First-principles data

Within PET-OMAD-S+D3(BJ) (machine-learned potential), HgZn₃S₂Te₂ (R3m) is found to have a V/N of 24 Å³/atom. MgNdPtGe2 (I-4m2) was studied in HSE06, where its V/N equals 19 Å³/atom. Within MACE-MPA-0 (machine-learned potential), Ca₂InSbO₆ (C2/m) (+0.8% biaxial strain in the (100) plane) is found to have a V/N of 13 Å³/atom. Within LDA, omega-titanium is found to have a V/N of 16 Å³/atom. In the lab, Ti (P63/mmc) shows a volume of 17.64 Å³/atom (diffraction). Within r2SCAN, fergusonite lanthanum niobate (C2/c) (remark: doubtful) is found to have a V/N of 14 Å³/atom. Experiment gives it a volume of 13.95 Å³/atom (diffraction). inverse perovskite Sc₃InN (-3% uniaxial strain along [111]) was studied in PBEsol, where its V/N equals 17 Å³/atom. In experiments on unstrained Sc3InN (Pm-3m), the volume is 17.60 Å³/atom (diffraction). Within LDA, Lu₃Zr (Pm3̄m) is found to have a V/N of 24 Å³/atom. BaN₃Cl (P2₁/m) was studied in B3LYP+SOC, where its V/N equals 21 Å³/atom. SbGa3Se4TeS (Cm) was studied in HSE06, where its V/N equals 29 Å³/atom. Within MACE-MPA-0 (machine-learned potential), Ag2PbGeCl6 (R3) is found to have a V/N of 29 Å³/atom. Within r2SCAN+D3(BJ), GaBrCl2 (P1) is found to have a V/N of 25 Å³/atom. Within PET-OMat-S (machine-learned potential), GaAlN₂ (P4̄m2) (+0.8% biaxial strain in the (001) plane) is found to have a V/N of 11 Å³/atom.